When Ba2LaO6Ta (space group R-3, No. 148) (at 4 GPa) is calculated with GW (G₀W₀@PBE), the calculated lowest direct bandgap is 5.187 eV.
When germanium monoxide (space group P4/nmm, No. 129) is calculated with revTPSS, the calculated lowest direct bandgap is 1.919 eV.
When AlN4Sc2Y (space group P1, No. 1) is calculated with LDA, the calculated lowest direct bandgap is 0.367 eV.
When ordered CdSe0.5Te0.5 (space group R3m, No. 160) (+2% biaxial strain in the (0001) plane, other dimensions held) is calculated with PBE, the calculated lowest direct bandgap is 0.169 eV.
When Cd3Ga2O8Sn (space group Cm, No. 8) (+2% biaxial strain in the (100) plane) is calculated with PBE0@PBE, the calculated lowest direct bandgap is 2.549 eV.
When ScAlN2 (space group P3m1) (on the lattice of GaAlN2) is calculated with GW (G₀W₀@PBE), the calculated lowest direct bandgap is 4.311 eV.
When K2AgNbS4 (space group Fddd) is calculated with r2SCAN+rVV10, the calculated lowest direct bandgap is 2.424 eV.
Experiment gives unstrained HfO2 (phase not stated) a smallest direct gap of 5.9 eV. When t-hafnium oxide (+1.5% shear strain between [100] and [001]) is calculated with HSE06@PBE, the calculated lowest direct bandgap is 6.557 eV.
We ran PBEsol on LiAg3Cl4 (space group C2/m) (+3% biaxial strain in the (001) plane) and found that its calculated lowest direct bandgap is 1.146 eV.
As measured, CdP2 (P43212) has a band gap of 2.06 eV (single crystal, 300 K). We ran PBE on cadmium diphosphide (space group I4_122, No. 98) and found that its calculated lowest direct bandgap is 1.595 eV.
Experimentally, BAs (F-43m) has a smallest direct gap of 4.12 eV (298 K, ellipsometry). When cubic boron arsenide is calculated with HSEsol, the calculated lowest direct bandgap is 4.104 eV.
When a 2D slab of GeSb2SeTe3 is calculated with PBE, the calculated lowest direct bandgap is 0.502 eV.
We ran PBEsol on a 2D slab of ordered GeS0.5Se0.5 and found that its calculated lowest direct bandgap is 1.128 eV.
When Au2S4W (space group P-42m, No. 111) (-1.5% uniaxial strain along [110]) is calculated with LDA, the calculated lowest direct bandgap is 0.884 eV.
We ran AM05 on zincblende Si0.5Ge0.5 (space group F-43m, No. 216) and found that its calculated lowest direct bandgap is 1.591 eV.
As measured, Si (Fd-3m) has a smallest direct gap of 3.4 eV (298 K, at Γ). We ran HSE06@PBE on silicon and found that its calculated lowest direct bandgap is 3.293 eV.
When GaIn2P3 (space group P3m1, No. 156) is calculated with PBEsol+D3(BJ), the calculated lowest direct bandgap is 0.375 eV.
When WMoO6 (space group P4cc) is calculated with rSCAN, the calculated lowest direct bandgap is 1.141 eV.
We ran HSE06+D3(BJ) on cubic perovskite CsF3Hg (+1% biaxial strain in the (001) plane) and found that its calculated lowest direct bandgap is 4.398 eV.
When O6Sn5 (space group P2_1/c, No. 14) (+1.2% uniaxial strain along [001]) is calculated with PBE0, the calculated lowest direct bandgap is 3.215 eV.
When HfSnSe4 (space group I-4) (on the lattice of HfSnS4) is calculated with PBE0@PBE, the calculated lowest direct bandgap is 2.907 eV.
We ran HSE06 on Cd2SnMgO4 (space group P4mm) and found that its calculated lowest direct bandgap is 1.913 eV.
We ran r2SCAN on AlO6ScY2 (space group P-6m2, No. 187) and found that its calculated lowest direct bandgap is 3.644 eV.
When HfSi3O8 (space group R3m) is calculated with PBEsol+U, the calculated lowest direct bandgap is 4.869 eV.